{"formula": "TiTaN₂", "sg": "P-6", "case": "-0.75% biaxial strain in the (0001) plane", "xc": "DFT (PBEsol)", "volume per atom [A^3/atom]": 11}
{"formula": "Ga2CO", "sg": "P3m1", "xc": "AM05", "volume per atom [A^3/atom]": 12}
{"formula": "Cd3MgS2Se2", "sg": "Cmm2", "xc": "MACE-MPA-0+D3(BJ) (machine-learned potential)", "volume per atom [A^3/atom]": 26}
{"formula": "ZnCdS₂", "sg": "P3m1", "xc": "PBEsol+D3", "volume per atom [A^3/atom]": 21}
{"formula": "ZnSiN2", "sg": "P-6m2", "case": "at 1.5 GPa", "xc": "DFT-LDA", "volume per atom [A^3/atom]": 11}
{"formula": "Mo₂K₃Cl₉", "sg": "P6₃/mmc", "case": "+3.6% biaxial strain in the (0001) plane", "xc": "MACE-MPA-0+D3(BJ) (machine-learned potential)", "volume per atom [A^3/atom]": 27, "experiment": "unstrained Mo2K3Cl9 (P63/m): volume = 25.91 Å³/atom (diffraction)"}
{"formula": "Cu₂SrO₂", "sg": "I4₁/amd", "case": "+2% biaxial strain in the (110) plane", "xc": "PBE+D4", "volume per atom [A^3/atom]": 15}
{"formula": "TiHfO₄", "sg": "P2₁/m", "xc": "PET-OMat-S (machine-learned potential)", "volume per atom [A^3/atom]": 11}